Compound, Space group, Case, Theory, Remark, Result, experiment
calcium zirconium borate (CaZr(BO3)2), #148, gap: G0W0, "the Bethe-Salpeter equation (on r2SCAN's bands, from G0W0's gap)", -, calculated energy of the lowest optically active exciton (with Eg from G0W0) 6.20 eV, -
silver orthothioantimonite (Ag3SbS3), #14, -, r²SCAN, -, mean atomic volume 22.2 A^3/atom, volume = 21.49 Å³/atom (diffraction)
cuprous bromide (CuBr), #129, -, "r2SCAN, of the electrons alone", -, index of refraction 2.086; optical anisotropy Δn 0.185, CuBr (F-43m): refractive index = 2.12 (printed as n_e)
KCuO, Cmcm, -, HSE06, -, calculated direct band gap 2.56 eV; volumetric mass density 2.98 g/cm^3; E_hull (compound itself excluded from the hull) 17 meV/atom, "KCuO (KAgO type, I-4m2): density = 3.27 g/cm³ (directly measured density)"
thallous fluoride (TlF), #59, -, DD-r2SCANH with spin-orbit coupling, -, energy by which the lowest direct gap exceeds the band gap with the DD-r2SCANH functional 1.26 eV, -
barium gallium silicide (BaGaSi), #187, -, r²SCAN, -, mean atomic volume 26.7 A^3/atom, -
scandium aluminum carbide (ScAl3C3), #166, -, r2SCAN+rVV10, -, ΔEf -0.45 eV per atom, -
ordered Ga0.5Al0.5N, #156, -, HSE06, -, calculated Eg 3.92 eV, -
thorium hafnium nitride (ThHfN2), #166, -, r²SCAN, -, middle principal plasma frequency normalised by the highest 1, -
ordered Ta0.5Nb0.5BO4, #119, -, r²SCAN, -, hydrostatic piezoelectric coefficient dh 0.0 pC/N; maximum shear piezoelectric coefficient 0.2 pC/N; maximum thickness-shear electromechanical coupling coefficient k² 0.0 %, -
SrPt2Si2, I4/mmm, -, "r2SCAN, for the best-conducting or the mean polarisation", above a zero of ε1 at 2.64 eV that is too damped to count, energy of the lowest-lying plasmon mode for the most conducting or the mean polarization 16.26 eV, -
marcasite-type osmium ditelluride, -, -, r²SCAN, -, mean atomic volume 23.2 A^3/atom, OsTe2 (Pa-3): volume = 21.81 Å³/atom (diffraction)
(NO2)H3F4, #146, -, the Bethe-Salpeter equation for an X-ray absorption spectrum (on r2SCAN's bands), -, Bethe–Salpeter N 1s photoabsorption cross section at the lowest-energy peak 15.553 Mb, -
potassium copper arsenide (KCu2As), #129, -, HSE06 with spin-orbit coupling, -, "ΔEg (smallest vertical gap minus band gap, HSE06 with SOC) 0.00 eV; decrease in the HSE06 bandgap on including SOC 0.02 eV", -
Mg2ZnO3, P-3m1, -, HSE06, -, mean atomic volume 9.4 A^3/atom, -
potassium barium tin telluride (K2BaSnTe4), #121, -, r2SCAN+rVV10 with independent particles and HSE06's gap, -, electronic contribution to the relative permittivity at the independent-particle level 6.52; polarization anisotropy of the absorption onset 0.13 eV; theoretical maximum solar cell efficiency for a film 500 nm thick 12.9 %; α(589 nm) 0.39 per μm, -
hafnium antimonide (Hf3Sb), #82, -, r²SCAN, -, magnetic moment per atom 0.00 μB per atom, -
LiBiOI2, P4/nmm, -, rev-vdW-DF2, -, mean atomic volume 26.3 A^3/atom, -
sodium aluminum bromide (NaAlBr4), #121, -, r2SCAN+rVV10, -, ΔEf -1.44 eV per atom, -
Ga2TeSe4, #87, -, r²SCAN, -, high-frequency relative permittivity 9.13, -
calcium pyroniobate (Ca2Nb2O7), #9, -, r²SCAN, -, mean atomic volume 12.9 A^3/atom, Ca2Nb2O7 (Pna21): volume = 12.72 Å³/atom (diffraction)
BaMgSnS4, I-4, -, vdW-DF-cx, -, ΔEf -1.26 eV per atom, -
Heusler Cu2HfAl, -, -, PBEsol, -, bulk resistivity at room temperature 13.4 μΩ-cm, -
Lu-Tl compound LuTl, #221, -, r²SCAN, -, magnetic moment per atom 0.00 μB per atom, -